Computed values

DFT-PBEsol gives Ir₂CoSi₄ in C2/m, no. 12 (on the lattice of CoIr2Ge4) a D(E) averaged from about 0.2 eV below to about 0.2 eV above EF of 0.343 states/eV per atom, a spin polarisation of the electronic states near the Fermi level of 0.83 % and a highest spin magnetic moment among all atomic sites of 0.393 μ_B.
DFT-r2SCAN predicts that TiSiC₂ in P6₃mc, no. 186 (+0.75% uniaxial strain along [11-20]) (remark: doubtful) has a hole effective mass (harmonic mean over directions) of 1.519 m_0.
DFT-r2SCAN predicts that Nb2RuIrO8 in Imm2 (+0.5% biaxial strain in the (001) plane) (remark: doubtful: the gap is so narrow that the bands may be crossed or inverted) has a calculated band-gap energy of 0.05 eV.
DFT-HSE06 predicts that Ga₄Mn₂Hf in Immm, no. 71 has a net magnetization of 1.13 Bohr magnetons per atom.
DFT-HSE06 gives CdHg2ZnS4 in Ama2 a ΔE relative to the I4̄2m configuration of 13.56 meV/atom.
r²SCAN+D3(BJ) predicts that W₂S₃Se in Cm, no. 8 (+2.4% biaxial strain in the (100) plane, other dimensions held) (remark: doubtful) has an electron effective mass m* of 0.43 m_0.
GW (G₀W₀@r²SCAN) gives cubic perovskite SnPbO₃ in Pm3̄m, no. 221 a strong-absorption onset (α = 10 μm⁻¹) of 4.636 eV, a reflectance R at λ = 589 nm of 15.51 %, a refractive index at a wavelength of 589 nm of 2.299, an absorption index k at 589 nm of 0.000, a refractive index at a wavelength of 193 nm of 2.073 and an absorption index k at 193 nm of 1.343.
DFT (LDA) gives Cd₂PbSeTe₂ in I4/mmm, no. 139 (on the lattice of PbGe2SeTe2) a calculated band-gap energy of 0.00 eV.
In the lab, SnO2 (P42/mnm) shows a bulk modulus of 203 GPa (polycrystal, ultrasonic). MACE-MPA-0 (machine-learned potential) predicts that SnO₂ in C2/m, no. 12 has a bulk modulus B0 of 127 GPa.
r²SCAN+D3(BJ) predicts that C10H18Br2N4S2Sn in P-1 (at 3 GPa) (remark: doubtful: the cells may differ in a second way, such as a distortion that only some of them made, so their differences needn't come from the stated change; without LO-TO splitting) has an ω_max(Γ) of 3414 cm^-1.
rev-vdW-DF2 predicts that Bi3InS2Te4 in R3m has a mean atomic volume of 30.5 Å³/atom.
DFT-r2SCAN predicts that Au₄Ti in Pnma, no. 62 (+1.5% biaxial strain in the (001) plane) has a D(E) averaged from about 0.4 eV below to about 0.4 eV above EF of 0.432 states/eV per atom and a half-trace of the in-plane stress tensor (compression negative) of 3.589 GPa.
r²SCANh gives IrZrLiSi in F4̄3m, no. 216 a calculated minimum vertical band gap of 2.868 eV.
DFT (LDA) gives SnSiO₄ in Cc, no. 9 (remark: doubtful: it relaxed to a cell whose proportions differ from the given one's by over 8%) a mean atomic volume of 14.8 Å³/atom.
DFT-PBEsol gives Sc₂SbSe in R3̄m, no. 166 a second-order elastic constant C13 of 61.49 GPa, a second-order elastic constant C33 of 123.6 GPa, a second-order elastic constant C44 of 66.81 GPa, a νH of 0.257, an aggregate compressional wave velocity VP of 5.065 km s⁻¹ and a polycrystalline transverse sound velocity of 2.899 km s⁻¹.
DFT-PBEsol gives Nb3VO6 in P6322 a mean atomic volume of 11.4 Å³/atom.